First-principles data

L12 scandium trialuminide, -4.5% biaxial strain in the (110) plane | PBEsol | cell volume per atom: 15.8 A^3/atom
CO2 [I-42d] | RPBE | cell volume per atom: 8.0 A^3/atom; vs experiment: CO2 (Pa-3): volume = 14.82 Å³/atom (150 K, diffraction)
vacancy-ordered double perovskite rubidium hexabromostannate [Fm3̄m] | vdW-DF | calculated bandgap: 0.80 eV
ordered Mg₀.₅Zn₀.₅Se [P3m1] | HSE06@PBE | calculated bandgap: 2.64 eV
tetragonal calcium disilicide | PBEsol | formation energy: -0.42 eV per atom; vs experiment: CaSi2 (C12, R-3m): formation enthalpy = -151 kJ/mol (298 K)
TaTiNbN₃ [I4mm], on the lattice of HfTiNbN3 | r2SCAN | calculated bandgap: 0.00 eV
Ga₂NP [Pmc2₁] | PBEsol | unit-cell edge length a: 3.504 Å | b-axis lattice constant: 6.080 Å | lattice constant c: 5.744 Å | ρ: 5.005 g/cc | mean NN distance: 2.067 Å
Ta₂TiC₃ [I4/mmm] | PBEsol | density of states within about 0.2 eV of the Fermi energy: 0.308 states/eV per atom | orientationally averaged unscreened plasma frequency: 6.748 eV | ħω_p,ab: 6.776 eV | intraband plasma frequency ω_p (E ∥ c): 6.692 eV | ⟨ρλ⟩ (orientational average): 8.574 10⁻¹⁶ Ω m² | ρλ perpendicular to the c-axis: 8.662 10⁻¹⁶ Ω m²
CdSb₂O₆ [P3̄1m], on the lattice of PbSb2O6 | AM05 | m_e*: 0.18 m0
TiCuAl₂ [R3m] | EAM (force field) | bulk modulus K: 83 GPa
cobalt(II) telluride [P6₃/mmc] | r2SCAN | ħω_p,ab: 4.296 eV | ⟨ρλ⟩ (orientational average): 11.44 10⁻¹⁶ Ω m² | ρλ perpendicular to the c-axis: 12.60 10⁻¹⁶ Ω m² | product of resistivity and electron mean free path along the c direction: 9.660 10⁻¹⁶ Ω m²
LiCu₂Al [Fm3̄m] | PBEsol | formation energy: -0.21 eV per atom
O3-NaScO₂ | PET-OMat-S (machine-learned potential) | cell volume per atom: 12.0 A^3/atom; vs experiment: volume = 11.77 Å³/atom (diffraction)
AlB2-type NbB2 [P6/mmm] | PBEsol | formation energy: -0.79 eV per atom; vs experiment: formation enthalpy = -251 kJ/mol
thallium chloride [Fm3̄m] | r2SCAN | cell volume per atom: 33.2 A^3/atom; vs experiment: TlCl (Pm-3m): volume = 29.68 Å³/atom (diffraction)
NbMoN₂ [P6₃/mmc] | PBEsol (remark: without LO-TO splitting) | highest-frequency Γ mode without LO–TO splitting: 624 cm^-1